We ran revPBE+D3 on L12 TmIn3 and found that its formation energy per atom is -0.43 eV per atom.
When paraelectric SbSI in Pnma is calculated with r²SCAN+D3, the calculated E_g is 1.92 eV. Experimentally, SbSI (Pnma) has a band gap of 1.89 eV (paraelectric orthorhombic Pnma, single crystal, 300 K, optical absorption spectroscopy).
When layered perovskite Sr2RuO4 in I4/mmm is calculated with r²SCAN, the volume per atom is 13.7 Å³ per atom. Experimentally, Sr2RuO4 (I4/mmm) has a volume of 13.56 Å³/atom (diffraction).
We ran r²SCAN+rVV10 on perovskite KCoF3 in Pm-3m and found that its crystal cohesive energy is 4.37 eV per atom.
We ran rVV10 on 1T-TiSe2 and found that its a is 3.586 Å and its cell length c is 6.075 Å. When TiSe2 (P-3m1) is measured, a = 3.54, c = 6.01 Å (1T).
We ran optB88-vdW on B5 Cd1 K3 O10 in P2_1/c and found that its a is 7.519 Å, its lattice parameter b is 18.801 Å, its cell length c is 8.390 Å and its unit cell parameter beta is 120.28 deg.
When Nb2AlC MAX phase in P63/mmc is calculated with DFT-LDA (remark: without LO-TO splitting), the highest optical phonon frequency at Γ is 663 cm^-1.
We ran rev-vdW-DF2 on CuAs2O4 in P42/mbc and found that its magnetic moment per atom is 0.14 μ_B/atom. In experiments on CuAs2O4 (P42/mbc), the net moment is 0.15 μB/atom (at 1.85 K, by SQUID magnetometry, on randomly oriented crystals).
When B6 Ca10 Ge16 O51 in Pba2 is calculated with r²SCAN0, the formation energy per atom is -2.47 eV per atom.
We ran RPBE on rock-salt NaCl in Fm-3m and found that its formation energy per atom is -1.79 eV per atom. When NaCl (Fm-3m) is measured, the formation enthalpy is -410.9 kJ/mol (rock salt (B1), 298 K).
When B20 Eu9 Mg1 O41 S2 in P6_3/m is calculated with revPBE+D3, the magnetic moment per atom is 0.78 μ_B/atom.
We ran rVV10 on cubic RbBH4 in F-43m and found that its calculated E_g is 5.75 eV.
We ran LAK on luberoite (Pt5Se4) and found that its formation energy per atom is -0.36 eV per atom. As measured, Pt5Se4 (P21/c) has a formation enthalpy of -241.67 kJ/mol, or -0.27831 eV/atom.
We ran BEEF-vdW on wurtzite-derived Zn2PN3 and found that its a is 9.433 Å, its lattice parameter b is 5.518 Å and its cell length c is 4.993 Å. In experiments on Zn2PN3 (Cmc21), a = 9.418, b = 5.44, c = 4.948 Å (powder X-ray diffraction, on the paper's own axes).
We ran revPBE on TiMn2 in P63/mmc and found that its magnetic moment per atom is 0.25 μ_B/atom.
When Ag2 Ba1 S4 Sn1 in I222 is calculated with GGA-PBEsol, the calculated E_g is 0.24 eV. In experiments on it, the band gap is 1.77 eV (orthorhombic, single crystal).
We ran PBE0 on half-Heusler ZrNiSn in F-43m and found that its formation energy per atom is -0.81 eV per atom.
We ran revTPSS on Ba2 In1 Te5 Y1 in Cmc2_1 and found that its formation energy per atom is -1.40 eV per atom.
When Pt in Fm-3m is calculated with revTPSS, the elastic stiffness c33 is 357 GPa, the elastic stiffness c44 is 77.6 GPa and the elastic stiffness c66 is 77.6 GPa. When Pt (Fm-3m) is measured, the C44 is 76 GPa (fcc).
When N2 O6 Sr1 in Pa-3 is calculated with HSE06+D3, the B_0 is 36 GPa. Experimentally, N2 O6 Sr1 (Pa-3) has a bulk modulus of 33.7 GPa (at 293 K).
When Sn2P2S6 in Pc (on the r2SCAN structure) is calculated with r²SCAN with independent particles and HSE06's gap, where absorption reaches 1 per μm (remark: by direct transitions alone, 0.18 eV above the indirect gap), the calculated opt. band gap is 3.00 eV.
When pyrite FeS2 in Pa-3 is calculated with optB88-vdW, the m_spin(Fe) is 0.00 μ_B.
When wurtzite CdS in P6_3mc is calculated with BLYP, the elastic stiffness c33 is 79.7 GPa, the elastic stiffness c44 is 15.3 GPa and the elastic stiffness c66 is 17.1 GPa. As measured, CdS (P63mc) has a C33 of 93.7 GPa (wurtzite), a C44 of 15 GPa and a C66 of 16.3 GPa (wurtzite, single crystal).
We ran PBE+D3 on B11 TiAg in P4/nmm and found that its a is 2.870 Å and its cell length c is 8.060 Å. In experiments on it, a = 2.903 Å.
When Ba2ZnWO6 in Fm-3m is calculated with r²SCANh, the static ε_r is 31.3. As measured, it has a static permittivity of 28.1 (ceramic, at 8 GHz, sintered at 1340 C).
We ran r²SCAN+D3 on C1 Re2 in P6_3/mmc and found that its formation energy per atom is -0.10 eV per atom.
When zircon-type TmPO4 is calculated with PBE0, Reuss's bound, as under hydrostatic pressure, the B_0 is 151 GPa. Experimentally, it has a bulk modulus of 144 GPa (zircon, 300 K, high-pressure XRD).
When spinel-type K2Hg(CN)4 is calculated with GGA-PBEsol, the volume per atom is 23.7 Å³ per atom. Measurements on it find a volume of 23.61 Å³/atom (diffraction).
When Ag2 Mo2 O7 in P-1 is calculated with RPBE (remark: it relaxed far from the starting structure; of the electrons alone, at long wavelengths), the index of refraction (n) is 1.69 and the refractive index anisotropy (Δn) is 0.332.
When D022 TiAl3 in I4/mmm is calculated with HSEsol, the volume per atom is 15.4 Å³ per atom.
We ran BLYP on Lu1 Na1 S2 in R-3m and found that its volume per atom is 23.0 Å³ per atom. As measured, it has a volume of 21.49 Å³/atom (293 K, diffraction).
We ran r²SCANh on C2 Co1 Lu1 in Amm2 and found that its formation energy per atom is -0.29 eV per atom.